DFT results

r²SCAN run on ordered Mg₀.₅Zn₀.₅Se₀.₇₅Te₀.₂₅ (Cm, No. 8), S atom occupying a Se lattice site (S_Se) (next to 1 Mg and 3 Zn), sublattice concentration 1/12 finished: unit cell dimension a = 13.78 Å, unit cell dimension b = 4.180 Å, lattice constant c = 7.271 Å, mean distance between the dopant and its 4 nearest neighbours = 2.423 Å, ΔV/V (per-atom volumes) = -0.912 %
r²SCAN run on CoFe₃Mn(010) (Cm, No. 8), t_film = 7.9 Å finished: electronic density of states near the Fermi level (within about 0.2 eV) = 0.716 states/eV per atom, spin polarisation near the Fermi level = -60.50 %, max. atomic spin moment ms = 3.901 μ_B
LDA run on ordered Ga₀.₆Al₀.₄N (Imm2, No. 44) finished: calculated widest gap in the density of states around EF = 2.761 eV, calculated energy gap between occupied and unoccupied states = 2.761 eV; vs observed: Ga0.6Al0.4N (alloy, wurtzite, P63mc): band gap = 4.22 eV (film, 295 K, optical transmission)
r²SCAN run on Al₃Ni₇ (C2/m, No. 12) finished: cell volume per atom = 11 Å³/atom